At the PET-OMat-S (machine-learned potential) level, Zr2HF (No. 115) (at 6 GPa) shows a volume per atom of 13.7 Å³ per atom.

At the PBE level, LuLaCO (No. 160) shows a volume per atom of 16.7 Å³ per atom.

According to PBEsol, CsCl-type AuLi (No. 221) has a volume per atom of 14.5 Å³ per atom.

According to PET-OMat-S (machine-learned potential), the gold aluminum zirconium oxide AuAlZr2O6 (No. 25) (at 5 GPa) has a volume per atom of 13.2 Å³ per atom.

At the r2SCAN level, cubic GeTe (No. 225) shows a volume per atom of 26.5 Å³ per atom. As measured, it has a volume of 27.16 Å³/atom (diffraction).

According to PET-OMAD-S (machine-learned potential), LaYSc2O6 (P-6m2) (+1% uniaxial strain along [1-100]) has a volume per atom of 14.2 Å³ per atom.

At the SevenNet-l3i5 (machine-learned potential) level, Ga2Al2AsP3 (Fmm2) (-1% uniaxial strain along [010]) shows a volume per atom of 21.3 Å³ per atom.

According to PBEsol, NbTiLaKO6 (No. 216) (at 2.5 GPa) has a volume per atom of 12.1 Å³ per atom.